Simulation summary

AFQMC on the volume (with the RPA's size correction) gives cubic F$_{6}$KSb [Fm$\bar{3}$m, no. 225] a V$_{0}$ (AFQMC) of 22.66 Å³ per atom and a volume correction ΔV/V from AFQMC of -2.2 %. Experiment gives O4SiZr (I41/amd) a volume of 10.90 Å³/atom (diffraction) and a bulk modulus of 227 GPa (zircon, tetragonal, single crystal, high-pressure single-crystal XRD). AFQMC on the volume (with the RPA's size correction and r²SCAN's curve) predicts that tetragonal O$_{4}$SiZr [I4$_{1}$/amd, no. 141] has a V$_{0}$ (AFQMC) of 10.85 Å³ per atom and an auxiliary-field QMC bulk modulus B of 230 GPa. AFQMC on the volume (with the RPA's size correction and r²SCAN's curve) predicts that ZrGeSiO6 [P312] has a V$_{0}$ (AFQMC) of 9.89 Å³ per atom and an auxiliary-field QMC bulk modulus B of 253 GPa. AFQMC on the volume (with the RPA's size correction) predicts that orthorhombic InN$_{3}$W [Cmme, no. 67] has a V$_{0}$ (AFQMC) of 19.38 Å³ per atom, a volume correction ΔV/V from AFQMC of -0.9 % and an auxiliary-field QMC bulk modulus B of 110 GPa. AFQMC on the volume (with the RPA's size correction) gives Ba4SnC3 [C2/m] a V$_{0}$ (AFQMC) of 31.83 Å³ per atom, a volume correction ΔV/V from AFQMC of -2.0 % and an auxiliary-field QMC bulk modulus B of 35 GPa. AFQMC on the volume (with the RPA's size correction and r²SCAN+rVV10's curve) predicts that orthorhombic K$_{2}$O$_{2}$STi [Cmcm, no. 63] has a V$_{0}$ (AFQMC) of 18.82 Å³ per atom and an auxiliary-field QMC bulk modulus B of 39 GPa. AFQMC on the volume (with the RPA's size correction) gives monoclinic F$_{5}$In$_{3}$ [Pm, no. 6] a V$_{0}$ (AFQMC) of 17.07 Å³ per atom, a volume correction ΔV/V from AFQMC of 0.6 % and an auxiliary-field QMC bulk modulus B of 60 GPa. AFQMC on the volume (with the RPA's size correction) gives AsTe [P21/c] a V$_{0}$ (AFQMC) of 32.12 Å³ per atom and a volume correction ΔV/V from AFQMC of 3.2 %. AFQMC on the volume (with the RPA's size correction) predicts that orthorhombic Cd$_{2}$O$_{3}$Sr [Immm, no. 71] has a V$_{0}$ (AFQMC) of 14.15 Å³ per atom, a volume correction ΔV/V from AFQMC of -0.9 % and an auxiliary-field QMC bulk modulus B of 129 GPa. AFQMC on the volume (with the RPA's size correction) gives NaRa4B3N6 [Im-3m] a V$_{0}$ (AFQMC) of 18.92 Å³ per atom, a volume correction ΔV/V from AFQMC of -0.7 % and an auxiliary-field QMC bulk modulus B of 62 GPa. AFQMC on the volume (with the RPA's size correction) gives SrZn2N2 [P-3m1] a V$_{0}$ (AFQMC) of 13.52 Å³ per atom, a volume correction ΔV/V from AFQMC of 0.8 % and an auxiliary-field QMC bulk modulus B of 116 GPa.